Simulation summary

trigonal Ba2SrO3 (P-3m1, no. 164) by GGA-PBE (remark: without LO-TO splitting) => highest Γ-point phonon frequency 392 1/cm
GeO2 (I41/amd) by rigid-ion Morse (force field) (remark: without LO-TO splitting) => highest Γ-point phonon frequency 851 1/cm; vs lab value: GeO2 (rutile, P42/mnm): highest zone-centre phonon = 870 cm⁻¹ (single crystal, nonpolarized backscattering Raman)